Computed values

Crystal, Space group, System, expt., Method, Remark, Volume [A^3/atom]
Pb1 Se3 Sn2, Immm, +0.75% biaxial strain in the (001) plane, -, r2SCANh, -, 28.5
Cd3 Mg2 S3 Se2, Imm2, +1% uniaxial strain along [001], -, DFT-PBEsol, -, 25.2
Fe, Fm-3m, +1.5% uniaxial strain along [111], unstrained Fe (Fm-3m): volume 11.58 Å³/atom (diffraction), DFT-PBEsol, -, 10.0
Ba3 O9 Ti2 Zr1, P-3m1, -, -, rigid-ion Morse (force field), -, 13.4
Pt2Al3, P63/mmc, -, -, PET-OMat-S (machine-learned potential), -, 17.4
Pt1 Te1, P6_3/mmc, -, volume 19.93 Å³/atom (diffraction), WC, -, 22.0
Fe1 Ni1, R-3m, -, Fe1 Ni1 (P4/mmm): volume 11.49 Å³/atom (diffraction), DFT-PBEsol, -, 10.8
Fe1 O6 Tl1 Zn3, R3m, -, -, DFT-PBEsol, -, 12.0
Fe2AgGa3, P4/mmm, spins alternating (100) planes, -, DFT-PBEsol, -, 13.1
C8H10, P2_1/c, at 4 GPa, "C8H10 (P21/c) at ambient pressure: volume 9.18 Å³/atom (160 K, diffraction)", PET-OMat-S+D3(BJ) (machine-learned potential), -, 7.1
Cr1 Ga1, I4_1/amd, -, Cr1 Ga1 (R-3m): volume 13.78 Å³/atom (diffraction), DFT (r2SCAN), not the ground state; doubtful, 16.1
La2 Ni1 Sb1, Pnma, -2% uniaxial strain along [001], -, DFT-PBEsol, -, 26.3
CuPd5, R32, -, -, DFT-PBEsol, -, 14.1
NaSbTe2, Amm2, P1 order with 50% unlike pairs, -, PET-OMat-S (machine-learned potential), -, 32.2
B1 Cd1 Cl2 O3 Tl1 Zn1, R3, at 0.5 GPa, -, DFT (r2SCAN), -, 22.4
Ba1 O4 Sr1, C2/m, at 4 GPa, -, DFT-PBEsol, -, 14.4